Computed values

VAlBi in P3112, (0001) surface, 12.1 Å film by WC (remark: doubtful) => density of states within about 0.2 eV of the Fermi energy 0.710 states/eV per atom, DOS spin polarization near EF -14.90 %, largest on-site spin moment 1.640 Bohr magnetons
FeB-type TiSi in No. 62, (001) surface plane, thickness t = 5.0 Å by r²SCAN => E_vac − EF 4.34 eV
Ge2CSi5 in Pm by GFN1-xTB (tight binding) => density of states within about 0.4 eV of the Fermi energy 0.170 states/eV per atom
Fe-Pt-Ni compound Fe₂Pt₃Ni in No. 10 by PBE => density of states within about 0.2 eV of the Fermi energy 0.958 states/eV per atom, DOS spin polarization near EF -55.35 %, largest on-site spin moment 2.998 Bohr magnetons
Ti-Nb-Ru-Al compound Ti₂NbRu₄Al in No. 166, Zn-on-Al substitution, 1/4 substitution by MACE-MPA-0 (machine-learned potential) => substitutional energy 1.44 eV
Li-Ni-Cd-In compound LiNiCdIn in No. 216, (110) surface plane, thickness t = 4.5 Å by PBEsol => E_vac − EF 3.84 eV
wurtzite CdS in P63mc, neutral Cd vacancy, 36-atom cell, Cd-rich by PET-OMat-S (machine-learned potential) => formation energy 3.72 eV
InGa₂Al₃As₅P in No. 8 by PBEsol => electron effective mass 0.07 m0
beta-TeO₂ in No. 61, nanosheet, N = 2 layers by HSE06@PBE => VBM depth below vacuum 6.64 eV
Na₂BrCl in No. 123 by HSE06@PBE => theoretical energy gap 5.81 eV
beta-quartz GeO2 in P6222 by LAK (remark: doubtful: it includes the strain energy of another functional's geometry) => enthalpy of formation -1.71 eV per atom; vs experiment: GeO2 (phase not stated): formation enthalpy -535 kJ/mol
hafnium silicide HfSi₂ in No. 70, (100) surface plane, thickness t = 5.0 Å by PBEsol => density of states within about 0.2 eV of the Fermi energy 0.442 states/eV per atom
C14 HfOs₂ by PBEsol => density of states within about 0.4 eV of the Fermi energy 0.892 states/eV per atom
copper tin oxide CuSnO₂ in No. 99, nanosheet, N = 2 layers by rev-vdW-DF2 (remark: doubtful) => density of states within about 0.2 eV of the Fermi energy 0.276 states/eV per atom
β-tin Si in No. 141, In on a lattice site, x_In = 6.25% by PBEsol (remark: doubtful) => density of states within about 0.4 eV of the Fermi energy 0.335 states/eV per atom
calcium magnesium hydride CaMg₃H₈ in No. 71, neutral vacancy on the Mg sublattice (site 2 of 2), 24 atoms per supercell, pure elements as reference by r2SCAN+D3(BJ) (remark: doubtful: it includes the strain energy of another functional's geometry) => formation energy 3.48 eV
AlBNP in No. 187, O-on-N substitution, 1/12 substitution by PBE+D3(BJ) (remark: doubtful) => substitutional energy -3.37 eV
Sn₃PbSSe₂Te in No. 47 by PBEsol => average distance between Sn and its 6 nearest neighbours 3.003 Å
MoSeS in No. 12, Cl-on-S substitution (site 2 of 2), 1/8 substitution by PBE (remark: doubtful: it includes the strain energy of another functional's geometry) => substitutional energy 1.20 eV
WMoS₂Se₂ in No. 187 by GFN1-xTB (tight binding) => theoretical largest gap near EF 1.353 eV, theoretical HOMO-LUMO gap 1.353 eV; vs experiment: WMoS2Se2 (alloy, P63/mmc): optical gap 1.74 eV (nanostructure, UV-Vis absorbance)
LuSc5Ta2O14 in C2 by WC => hole conductivity effective mass (directional harmonic mean) 1.764 m0
Pb₅SSe₂Te₂ in No. 160, (112̄0) surface plane, thickness t = 4.4 Å by PW91 (remark: doubtful: it includes the strain energy of another functional's geometry) => specific surface energy 0.23 J/m^2
LiOH in No. 129, Mn-on-Li substitution, -1% (001) epitaxial strain, dopant fraction 1/8 by SCAN => theoretical largest gap near EF 1.738 eV, theoretical HOMO-LUMO gap 0.000 eV
cobalt iridium nickel silicide CoIrNi₂Si₄ in No. 11 by GFN1-xTB (tight binding) (remark: doubtful: it relaxed to a cell whose proportions differ from the given one's by over 8%) => polycrystalline shear modulus in the Voigt-Reuss-Hill approximation 50.97 GPa, E_Hill 134.9 GPa, ω_max(Γ) of the simulation cell 364.8 1/cm, isotropic Poisson ratio (VRH) 0.323, longitudinal sound speed in the polycrystalline material 5.197 km/s, polycrystalline shear wave velocity 2.656 km/s
Sn₂Pb₆Se₅Te₃ in No. 6 by PET-OMat-S (machine-learned potential) => enthalpy of formation -0.47 eV per atom
calcium magnesium fluoride CaMgF₄ in No. 109 by PBEsol+D3(BJ) => atomic volume 13.0 Å^3/atom
cadmium mercury sulfide CdHg₄S₅ in No. 119, neutral vacancy on the S sublattice (site 3 of 3), 30 atoms/cell by PBEsol => average outward movement of the atoms coordinating the defect site -0.309 Å, max. displacement of host atoms 0.865 Å
MoO₃-II, nanosheet, 1 layer thick by LDA => cleavage energy 0.48 J/m^2
W2Se3S in Cm by PET-MAD-S 1.6+D3(BJ) (machine-learned potential) => atomic volume 20.0 Å^3/atom
Cs4IrCuC4 in P-3m1 by MACE-MPA-0 (machine-learned potential) => elastic tensor component C11 20.08 GPa, elastic tensor component C12 7.68 GPa, elastic tensor component C13 3.54 GPa, elastic tensor component C33 217.6 GPa, elastic tensor component C44 1.64 GPa, ω_max(Γ) of the simulation cell 1706 1/cm
zirconium titanium sulfide ZrTi₃S₈ in No. 8 by r²SCAN (remark: doubtful: it includes the strain energy of another functional's geometry) => enthalpy of formation -1.41 eV per atom
cesium magnesium zinc fluoride Cs₂MgZnF₆ in No. 225, Sb-on-Zn substitution, 1/4 substitution by PBEsol => net spin magnetization integrated over the cell 1 Bohr magnetons, largest on-site spin moment 0.213 Bohr magnetons